Simulation summary

hexagonal diamond elemental silicon, pressure: 2 GPa / EDIP (force field) / atomic volume 19.6 Å^3/atom [lab value: Si (Fd-3m) at ambient pressure: volume = 20.02 Å³/atom (298 K, diffraction)]
tetragonal InAl2P2As (#119), (001) biaxial strain, ε = -1.5% / revTPSS / atomic volume 22.7 Å^3/atom